Computed values

Ca₂MgAsSb (Cmc2₁, No. 36)
functional: optPBE-vdW
formation enthalpy: -1.0 eV per atom

Li₃PSe₄ (Pmn2₁, No. 31)
functional: r2SCAN
lattice parameter a: 8.185 Å
cell length b: 6.920 Å
c lattice constant: 6.550 Å
density: 3.291 g/cm3
⟨d_NN⟩: 2.327 Å
shortest P–neighbor distance in the first coordination shell: 2.209 Å

YSc₂InN (P4/mmm, No. 123), uniaxial [110] strain of +1.5%
functional: r2SCAN
remark: without LO-TO splitting
maximum zone-center phonon frequency (no LO-TO splitting): 475 cm-1

MgLiVO₄ (Cmcm, No. 63)
functional: PBEsol
remark: without LO-TO splitting
maximum zone-center phonon frequency (no LO-TO splitting): 905 cm-1

coesite (SiO₂), under biaxial strain of +0.5% in the (010) plane
functional: Vashishta (force field)
strain energy E_s: 0.174 meV atom⁻¹
avg. in-plane stress (+ = tension): 0.494 GPa

Rb₄Pd₂SeS₃ (Cm, No. 8)
functional: r2SCAN
formation enthalpy: -1.1 eV per atom

Rb4TlF5 (I4)
functional: r²SCAN+D4
hole effective mass (harmonic mean over directions): 1.666 mₑ

VCrIr3Mn3 (P-6m2)
functional: PBEsol
lowest optical phonon frequency at Γ (imaginary shown as negative): 105.5 cm-1

Ag2ZnPbTe4 (I-42m), at 3 GPa
functional: optB88-vdW
electronic density of states near the Fermi level (within about 0.2 eV): 0.395 states/eV per atom

Cs2PuCl6 (P-3m1), +2.4% biaxial strain in the (11-20) plane
functional: PBEsol
V/N: 33 Å^3/atom
measured: unstrained Cs2PuCl6 (P-3m1): volume 32.26 Å³/atom (diffraction)

SrAu₂MgGe (Imm2, No. 44)
functional: PBEsol
electronic density of states near the Fermi level (within about 0.2 eV): 0.466 states/eV per atom
Hill-averaged shear modulus G_H: 22.81 GPa
E_VRH: 61.74 GPa
direction-averaged Drude plasma frequency: 5.192 eV
ρ × λ (directional average): 13.17 10⁻¹⁶ Ω m²
ν_VRH: 0.353

In3AlSbAs3 (Cm)
functional: HSE06
electron effective mass: 0.04 mₑ

Cu₂ZnGeS₃Te (Cm, No. 8)
functional: N12
bulk modulus B: 71 GPa

BiSbOS₂ (P4/nmm, No. 129)
functional: r²SCAN+D3(BJ)
electron effective mass: 0.11 mₑ

TaMn₄Ru (F4̄3m, No. 216), under biaxial strain of -2% in the (111) plane
functional: HISS
calculated energy band gap: 0.0 eV

NaLiCdO₂ (P3m1, No. 156), under biaxial strain of +3% in the (112̄0) plane
functional: AM05
calculated direct gap E_g,dir: 0.807 eV